Calculated properties

Crystal; Symmetry; System; observed; Theory; Remark; Result
Zn6Cu5Pt; Immm, no. 71; -; -; DFT-r2SCAN; doubtful: it relaxed to a cell whose proportions differ from the given one's by over 8%; formation energy -0.19 eV/atom
Np4SO3; Pm-3m; -; -; LDA+U; -; maximum spin magnetic moment on a single atom 3.511 μB
Ba2Sr2Zn; Fmmm; -; -; vdW-DF-cx; -; N(E) within ~0.4 eV of E_F 1.048 states/eV per atom
CrPS3Te; C2/m, no. 12; -; -; DFT (LDA); -; maximum spin magnetic moment on a single atom 2.611 μB
Mo3WS4Te4; Pmm2, no. 25; neutral S vacancy (next to 3 Mo), 24-atom cell, chemical potentials of the pure elements; -; SCAN+rVV10; doubtful: it includes the strain energy of another functional's geometry; defect formation energy 3.34 eV
Pt2YLa; Amm2, no. 38; -; -; DFT-r2SCAN; -; "N(E) within ~0.2 eV of E_F 0.651 states/eV per atom; mean magnitude of the group velocity on the Fermi surface 4.903 10⁵ m/s"
Hf2S3Se; Pm, no. 6; isolated sheet, 3L; -; rVV10; -; electron effective mass 0.43 m_e
LaNiGa3; I4mm; Y substituting for La, 1 in 5; -; DFT-r2SCAN; -; N(E) within ~0.4 eV of E_F 0.451 states/eV per atom
PtNb4Ta5; -; (110) slab, film thickness ~9 Å, {110}-oriented with respect to the parent cubic axes, Hf in place of the outermost Nb; -; BEEF-vdW; -; N(E) within ~0.2 eV of E_F 1.296 states/eV per atom
AgMgCl3; P21/m, no. 11; neutral Ag vacancy, 40-atom supercell; -; B1WC; -; "computed largest energy gap near the Fermi level 3.548 eV; maximum spin magnetic moment on a single atom 0.074 μB"
PdRuYSi2; I-4m2, no. 119; Pb atom occupying a Si lattice site, substituted fraction x = 1/10; -; PET-MAD-S 1.6 (machine-learned potential); -; ΔE_sub 2.49 eV
YbPt2B; P6222; -; a = 5.249, c = 7.874 Å (hexagonal CePt2B-type, powder X-ray diffraction); DFT-r2SCAN; -; "a 5.389 Å; c-axis lattice parameter 7.664 Å"
Tl2RuCl2Br4; C2/m; (110) surface, 11.3 Å film; -; HISS; -; maximum spin magnetic moment on a single atom 1.629 μB
Pt2Si3; P63/mmc, no. 194; Rh atom occupying a Pt lattice site, 6.25% Rh doping; -; DFT-r2SCAN; -; "a 3.898 Å; c-axis lattice parameter 12.03 Å; average distance from the impurity site to the 8 nearest atoms 2.493 Å; change in cell volume per atom -0.405 %"
RuIrCo4; Amm2; (010) surface, 5.2 Å film; -; DFT-r2SCAN; -; "N(E) within ~0.2 eV of E_F 0.965 states/eV per atom; spin polarisation in the vicinity of the Fermi level -38.35 %; maximum spin magnetic moment on a single atom 2.098 μB"
La4SbSe2S; Imma; (110) surface, 12.2 Å film; -; PET-OMat-S (machine-learned potential); -; specific surface energy 0.42 J m⁻²
Cu3La3Sb4; I-43d, no. 220; Y atom occupying a La lattice site, substituted fraction x = 1/12; -; DFT-PBEsol; -; "computed largest energy gap near the Fermi level 0.218 eV; computed E_LUMO − E_HOMO 0.218 eV"
Zn2Fr2Te3(010) slab; C2/m, no. 12; thickness t = 6.7 Å; -; DFT-PBEsol; doubtful: the cell's symmetry or starting geometry may have kept it from a lower structure; VBM depth below vacuum 3.99 eV
Pb2Ge5Se5Te2; Imm2, no. 44; -; -; DFT-PBEsol; -; atomic volume 25.1 Å³ per atom
CoPt2; I41/amd; -; -; PBEsol+SOC; -; "N(E) within ~0.4 eV of E_F 1.180 states/eV per atom; maximum spin magnetic moment on a single atom 1.862 μB; maximum on-site orbital magnetic moment (absolute value) 0.076 μB"
W2MoVO8; Cmmm; (010) surface, 3.4 Å film; -; WC; -; "N(E) within ~0.2 eV of E_F 0.626 states/eV per atom; maximum spin magnetic moment on a single atom 2.653 μB"
hP12-WB2; P63/mmc; Bi substituting for W, 25% Bi; -; WC; -; N(E) within ~0.4 eV of E_F 0.239 states/eV per atom
Ruddlesden-Popper Fe2Sr3O6(101) slab; -; thickness t = 3.7 Å; -; DFT-r2SCAN; not the ground state; "average distance from each atom to its closest neighbor 2.060 Å; z_max − z_min of the slab's atomic positions 3.224 Å; minimum atomic pair distance r_min 1.862 Å"
Sn2Sr4Sb3P; Cm, no. 8; -; -; DFT-HSE06; -; computed band-gap energy 0.30 eV